At the r2SCAN+rVV10 level, Ge2BiSbSe5 in R3m shows an average volume per atom of 26.1 Å³ per atom. According to optB88-vdW, α-dibismuth triselenide (+1% (0001) biaxial strain) has an average volume per atom of 30.6 Å³ per atom. Experimentally, unstrained Bi2Se3 (R-3m) has a volume of 28.38 Å³/atom (diffraction). At the EAM (force field) level, Al2CuTa in I-4m2 (remark: doubtful: it relaxed to a cell whose proportions differ from the given one's by over 8%) shows an average volume per atom of 15.4 Å³ per atom. According to PET-OMAD-S (machine-learned potential), Bi2MgBaSb2 in Cm has an average volume per atom of 31.6 Å³ per atom. At the SevenNet-l3i5 (machine-learned potential) level, AlCo2Mo in Fm-3m shows an average volume per atom of 12.7 Å³ per atom. According to PBE, NiLiSi4 in I4/mcm has an average volume per atom of 13.3 Å³ per atom. At the PBEsol level, AgBGe in P6_3/mmc shows an average volume per atom of 14.7 Å³ per atom. According to PET-MAD-S 1.6 (machine-learned potential), ZrSi3Ge4 in Cm has an average volume per atom of 18.8 Å³ per atom. At the r2SCAN+rVV10 level, Sn5CdO6 in Cm (+1.5% axial strain in the [100] direction) shows an average volume per atom of 17.0 Å³ per atom. According to GFN1-xTB (tight binding), Ge3Si2C in P3m1 (-1% (0001) biaxial strain) has an average volume per atom of 19.6 Å³ per atom. According to SevenNet-0 (machine-learned potential), CuNiRu in P3m1 has an average volume per atom of 12.3 Å³ per atom. At the r2SCAN+rVV10 level, ZrSSe in P-3m1 shows an average volume per atom of 24.3 Å³ per atom.